Calculated properties

HSE06 run on SrPd2SiP [I4mm] (remark: without LO-TO splitting) finished: highest optical phonon frequency at Γ = 346 cm-1
PET-OMAD-S (machine-learned potential) run on Ag3BiSe4 [P-43m, cubic] finished: longitudinal wave speed c_L in a polycrystal = 3.102 km/s, speed of sound (shear waves, polycrystal) = 1.053 km/s, θ_D^el = 118.4 K
r2SCAN run on CrB-type CaSi, uniaxial strain ∥ [100]: -2% finished: electron-phonon resistivity at 300 K = 31.6 μΩ-cm [measured: unstrained CaSi (CrB type, Cmcm): resistivity 61.8 μΩ cm (300 K, four-point van der Pauw)]
PBEsol run on Zr3Ti6CN2 [C2/m, monoclinic], (001) biaxial strain, ε = +2.4% finished: lowest optical phonon frequency at Γ (imaginary shown as negative) = 113.4 cm-1
HSE06 run on YNbSe4 [C2/c, monoclinic], (010) biaxial strain, ε = +1% finished: computed band gap = 0.39 eV
HSE06 run on ZnGaAlS2O2 [C2, monoclinic] finished: enthalpy of formation = -1.53 eV per atom
PBEsol run on ZrSc2Pt3Pd3In3 [Imm2, orthorhombic] (remark: doubtful: the cell and its end members may not have kept one structure) finished: ΔH_mix relative to ScPtPdIn (F-43m) and ZrPtPdIn (F-43m) = -0.696 meV/atom
PBEsol run on Ba2PbV6O18 [C222, orthorhombic] finished: ε_s = 16.4
MS1 run on B20 MnGe finished: average DOS within approximately ±0.2 eV of the Fermi level = 0.532 states/eV per atom, spin polarisation of the electronic states near the Fermi level = -12.61 %, maximum spin magnetic moment on a single atom = 2.650 μ_B [measured: ordered moment 1.81 μB (B20, for Mn, neutron powder diffraction)]
r²SCAN+rVV10 run on Li4CuNI2 [Immm, orthorhombic] (remark: doubtful) finished: directionally averaged hole effective mass (harmonic mean) = 1.211 m0
PBEsol on HSE06 bands with spin–orbit coupling run on SrZnSbH [P3m1, trigonal] finished: spherically averaged electron mobility μ_n (300 K) = 190.1 cm² V⁻¹ s⁻¹, electron mobility perpendicular to the c axis at 300 K = 238.2 cm² V⁻¹ s⁻¹, c-axis electron mobility μ_n (300 K) = 93.90 cm² V⁻¹ s⁻¹, orientation-averaged mobility of holes at 300 K = 388.3 cm² V⁻¹ s⁻¹, 300 K ab-plane hole mobility μ_h = 530.1 cm² V⁻¹ s⁻¹, hole mobility along the c axis at 300 K = 104.6 cm² V⁻¹ s⁻¹
r²SCAN+D3(BJ) run on Ag2TeI6 [R-3, rhombohedral] finished: enthalpy of formation = -0.44 eV per atom
r²SCAN+D3(BJ)-ATM run on CB4Cl6O [R3m, rhombohedral] finished: computed minimum direct energy gap = 4.572 eV
LDA run on MgCd2Se2Te [Imm2, orthorhombic] finished: computed band gap = 1.03 eV
PET-MAD-S 1.6 (machine-learned potential) run on RbLaSTe [R3m] (remark: without LO-TO splitting) finished: highest optical phonon frequency at Γ = 211 cm-1
r²SCAN+SOC run on K2MgGeCl6 [R-3, rhombohedral] finished: enthalpy of formation = -1.80 eV per atom
PET-OMAD-S (machine-learned potential) run on La2Pd2GaAs [P-6m2, hexagonal] finished: stiffness matrix element C44 = 12.90 GPa, isotropic Poisson ratio (VRH) = 0.419, longitudinal wave speed c_L in a polycrystal = 3.537 km/s, speed of sound (shear waves, polycrystal) = 1.322 km/s, θ_D^el = 159.2 K
HSE06 run on CuCdScS3 [Cm, monoclinic] finished: enthalpy of formation = -1.15 eV per atom
HSE06 run on Mo2GaC MAX phase [P63/mmc] finished: average DOS within approximately ±0.2 eV of the Fermi level = 0.439 states/eV per atom
LDA run on YTa3Al8 [R3m, rhombohedral] finished: average DOS within approximately ±0.4 eV of the Fermi level = 0.466 states/eV per atom
WC run on Sr2AsBr [R-3m], +3.6% biaxial strain in the (0001) plane, other dimensions held finished: computed minimum direct energy gap = 1.464 eV
optB88-vdW run on Zr2SnS6 [C2/m, monoclinic] finished: directionally averaged hole effective mass (harmonic mean) = 0.944 m0
PBEsol+SOC run on Mg2Pd3Ga [P-3m1, trigonal] finished: average DOS within approximately ±0.2 eV of the Fermi level = 0.395 states/eV per atom
PBEsol run on WNbSiGe [Pmm2, orthorhombic] (remark: without LO-TO splitting) finished: highest optical phonon frequency at Γ = 405 cm-1